Calculated properties

LDA gives CaGeTe$_{2}$ in R$\bar{3}$m (at 3 GPa) a volume per atom of 26.4 Å³ per atom.
PBEsol gives ordered Cs$_{0.4}$Li$_{0.6}$I in C2/m (at 6 GPa) a volume per atom of 29.0 Å³ per atom.
vdW-DF3-opt2 predicts that Ag2ICl in P4/mmm has a volume per atom of 24.8 Å³ per atom.
MACE-MPA-0+D3(BJ) (machine-learned potential) gives Ga$_{3}$InTe$_{3}$S in P3m1 (at 1.5 GPa) a volume per atom of 27.7 Å³ per atom.
PBEsol predicts that OsSn in P213 has a volume per atom of 17.2 Å³ per atom.
HSE12 predicts that CuNbHf in P4/nmm has a volume per atom of 17.3 Å³ per atom.
PBEsol gives TaHfCS in P$\bar{6}$m2 a volume per atom of 13.8 Å³ per atom.
PET-MAD-S 1.6 (machine-learned potential) predicts that PdAs$_{2}$ in C2/c has a volume per atom of 20.1 Å³ per atom. Experiment gives PdAs2 (Pa-3) a volume of 17.87 Å³/atom (diffraction).